Calculated properties

Calculations on tetragonal PbBeF4 (#88) with r2SCAN meta-GGA yield a volume per atom of 12.8 Å^3/atom. Measurements on PbBeF4 (Pnma) find a volume of 12.91 Å³/atom (diffraction).
Calculations on monoclinic Li2TlLuO4 (#11) with r²SCAN, of the electrons alone yield an index of refraction (n) of 2.074 and a birefringence of 0.157.
With r²SCAN, for the best-conducting or the mean polarisation, we obtain for pyrite-type RuO2 an energy of the first plasmon for the polarisation of highest conductivity or averaged over polarisations of 10.99 eV.
With r2SCAN meta-GGA, we obtain for L12 Fe3Pt (#221) a volumetric mass density of 11.46 g/cm3, a decomposition energy ΔE_d (compound minus competing phases) of 52 meV atom⁻¹, an E_coh per atom of 5.07 eV/atom and a Fermi-level density of states of 0.93 per eV per atom.
With r2SCAN meta-GGA, we obtain for monoclinic Tl4BeO2F2 (#5) a calculated minimum direct band gap of 1.73 eV.
Calculations on La6MgSn (Fm-3m) with r2SCAN meta-GGA yield a site magnetic moment (max.) of 0.13 Bohr magnetons, a saturation magnetic polarisation J_s of 0.05 T and an abs((N_↑ − N_↓)/(N_↑ + N_↓)) at E_F of 15 %.
With DFT (PBEsol), we obtain for tetragonal MgFe2B2 (#139) a site magnetic moment (max.) of 1.26 Bohr magnetons, a saturation magnetic polarisation J_s of 0.00 T, an abs((N_↑ − N_↓)/(N_↑ + N_↓)) at E_F of 0.0 % and a lowest energy among non-FM spin configurations, referenced to FM of -17 meV per magnetic atom.
Calculations on Ni2SbTe2 (P63/mmc) with r²SCAN+rVV10 yield a width of the energy window where the principal components of Re ε differ in sign of 0.00 eV, a chroma √(a*² + b*²) of 1, a CIELAB lightness of 80, a colour coordinate a* of 1, a b* (yellowness/blueness) of 0.00 and a lowest plasma energy ħω_p over all polarisations of 2.62 eV.